{"compound": "potassium copper titanium sulfide KCuTiS3", "space_group": "Cmcm", "method": "PBE", "cell volume per atom [Å³/atom]": 21}
{"compound": "CoMn2Li5P2H6", "space_group": "C2/m", "method": "r2SCAN", "density [g/cc]": 2.65, "cohesive energy [eV atom⁻¹]": 2.98}
{"compound": "vanadium ferrite (Fe2VO4)", "space_group": "Imma", "system": "element: V", "method": "PBEsol+U+V", "mean Hubbard parameter U from linear-response calculations [eV]": 6.00, "average metal–ligand intersite Hubbard V from linear response [eV]": 1.06, "fraction of d character at the top of the valence band in PBEsol+U+V [%]": 35}
{"compound": "Na3PS4", "space_group": "P-43m", "method": "HSE06", "calculated E_g [eV]": 4.4, "measured": "Na3PS4 (P-421c): band gap 4.05 eV (powder, UV-vis diffuse reflectance)"}
{"compound": "Rb3ZnCl5", "space_group": "Fm-3m", "method": "HSE06", "calculated E_g [eV]": 5.3}
{"compound": "lutetium osmium silicide LuOs2Si2", "space_group": "I4/mmm", "method": "r2SCAN", "cell volume per atom [Å³/atom]": 16}
{"compound": "CoSr2O2Cl2", "space_group": "I4/mmm", "method": "r²SCAN+rVV10", "magnetic moment [μB/atom]": 0.0}
{"compound": "calcium lutetium hafnium oxide CaLu2HfO6", "space_group": "P2_1", "method": "r2SCAN", "calculated E_g [eV]": 5.4}
{"compound": "lithium iridium telluride Li3IrTe6", "space_group": "R-3m", "method": "HSE06", "calculated E_g [eV]": 0.0}
{"compound": "manganese titanium oxide MnTi3O6", "space_group": "P1", "method": "r²SCAN+U", "magnetic moment [μB/atom]": 0.3}
{"compound": "lead thulium oxide Pb3Tm4O9", "space_group": "R3", "method": "r2SCAN", "density [g/cc]": 9.57}
{"compound": "cesium cadmium tribromide (CsCdBr3)", "space_group": "Pnma", "method": "HSEsol", "magnetic moment [μB/atom]": 0.0}
{"compound": "barium strontium zirconium oxide Ba2SrZrO5", "space_group": "Imm2", "method": "HSE06", "magnetic moment [μB/atom]": 0.0}
{"compound": "thorium iron phosphide ThFe4P12", "space_group": "Im-3", "method": "r2SCAN", "cell volume per atom [Å³/atom]": 14, "measured": "volume 13.96 Å³/atom (diffraction)"}
{"compound": "RbTiO2F", "space_group": "Pmm2", "method": "r2SCAN", "bulk elastic modulus [GPa]": 59}
{"compound": "pentlandite-type Co9Se8", "method": "r2SCAN", "cell volume per atom [Å³/atom]": 17}